Simulation summary

Crystal; Symmetry; expt.; Method; Result
tetragonal thallium monofluoride; P4/nmm; -; HSE06; computed band gap Eg 4.11 eV
Cs2GeBr6; Fm-3m; -; r2SCAN+rVV10; volume 33.4 Å³ per atom
RbAg2BS3; Pmmn; -; the study of doping limits (r2SCAN, against HSE06's band edges); n-type doping limit below the conduction band minimum 0.86 eV
rubidium plutonium chloride Rb₂PuCl₆; P6₃mc; -; r2SCAN+rVV10; formation energy -2.29 eV atom⁻¹
erbium rhodium silicide ErRhSi; Pnma; -; r2SCAN; formation energy -1.15 eV atom⁻¹
Pu2Pt3Si5; Ibam; -; r2SCAN; "theoretical density 11.65 g/cc; energy relative to competing phases -49 meV/atom; atomization energy per atom 5.62 eV atom⁻¹; electronic DOS g(EF) 0.49 per eV per atom"
CsLiMoO4; F-43m; optical gap = 4.2 eV (single crystal, optical absorption edge); r2SCANh; computed band gap Eg 5.84 eV
La2CrRuO6; P21/c; -; r2SCAN; computed Eg^dir 0.40 eV